First-principles data

formula, space group, system, method, result, experimental value
MgAlPS, P3m1, -, HSE06, ΔE_f -1.11 eV atom⁻¹, -
Ba₈Fe₇GaSi₄O₂₈, #1, -, r²SCAN+U, volume per atom 15.5 Å3/atom, -
YMg₃Hf₁₂C₄N₁₂, #229, -, r2SCAN, "smallest eigenvalue of the plasma frequency tensor 4.87 eV; principal plasma energy ratio ħω_p,mid/ħω_p,max 1; integrated solar absorptance A_sol of an optically flat surface 51 %; visible light transmittance of a film 200 nm thick 8 %; plasmonic quality factor −ε_1/ε_2 at 555 nm 0.00; reflectance at 555 nm 8 %", -
CuMoO4, C2/c, -, r²SCAN+U, volume per atom 15.9 Å3/atom, CuMoO4 (P-1): volume 11.13 Å³/atom (diffraction)
Hf₂Ta₆MoSn₃(191) slab, #66, -, r2SCAN, surface energy σ 1.88 J m⁻², -
EuZnGaSi₅As₂, #164, -, r2SCAN, volume per atom 21.4 Å3/atom, -
Ba₄Zn₄Sn₁₉, #217, "temperature: 600, bands: hse06, carriers: holes, doping: 19", "AMSET without the carriers' screening of phonons (r²SCAN's bands fitted to HSE06's, with spin-orbit coupling)", "μ_p at 600 K from AMSET 15 cm² V⁻¹ s⁻¹; second-best-axis μ_p at 600 K computed with AMSET 15 cm² V⁻¹ s⁻¹; ratio of POP to total scattering rate for holes in the pristine crystal at T = 600 K 82 %; intrinsic hole–polar-phonon scattering rate at 600 K 77.8 per ps; μ_h (p = 10¹⁹ cm⁻³, 600 K, AMSET) 14 cm² V⁻¹ s⁻¹; hole conductivity σ_p from AMSET (10¹⁹ holes/cm³, 600 K) 54 S/cm", -
CoPtSi, F-43m, -, r2SCAN, volume per atom 13.8 Å3/atom, -
NbSi₂P₄, #160, spin-orbit: if heavy, linear response in r²SCAN, "electron-phonon mass enhancement parameter λ at the r2SCAN level, after any spin-orbit coupling correction 1.32", -
MgSb2O4, P42/mbc, temperature: 300, r2SCAN, "r2SCAN-BTE phonon thermal conductivity at 300 K, maximised over all directions 6.05 W/(m K); direction-averaged phonon thermal conductivity of the isotopically pure crystal at 300 K from the Boltzmann transport equation with r2SCAN 4.38 W/(m K); four-phonon scattering rate of heat-carrying phonons normalized to their total rate at 300 K (Boltzmann equation, r2SCAN functional) 16.0 %; phonon mean free path at 50% cumulative lattice thermal conductivity at 300 K (BTE, r2SCAN) 26.8 nm; lattice thermal conductivity κ_a at 300 K from r2SCAN BTE calculations 3.43 W/(m K); BTE-calculated b-direction phonon thermal conductivity κ_ph at 300 K in r2SCAN 3.43 W/(m K)", -
SnO(31̄2̄1) slab, #148, -, r2SCAN, surface energy σ 0.32 J m⁻², -
CdGe₂Se₂(0001) slab, #164, -, r2SCAN, work function 4.03 eV, -
Y2Tc3Si, P63/mmc, spin-orbit: if heavy, r2SCAN, "Allen-Dynes logarithmic average frequency ω_ln (r2SCAN, any SOC correction included) 15.6 meV; r2SCAN London penetration depth λ_L in the clean limit, including any SOC correction 59 nm; coherence length ξ of the defect-free superconductor from r2SCAN, with any correction for spin-orbit interaction 288 nm; relative width of the superconducting gap distribution on the Fermi surface in r2SCAN, with any spin-orbit coupling correction 59 %; λ × mean-squared phonon energy from r2SCAN (SOC correction included, if any) 175 meV²; μ₀H_c(0 K) 15 mT", -
RuPt₂P₆, #162, -, r2SCAN, rigidity modulus 74 GPa; Young's modulus E 195 GPa, -
Au₅CdSi, #8, -, r2SCAN, net spin moment 0.00 μ_B/atom, -
DySb₂AsSe₆, #11, -, r²SCAN+rVV10, crystallographic density D_x 6.03 g/cm³; energy relative to competing phases 38 meV/atom, -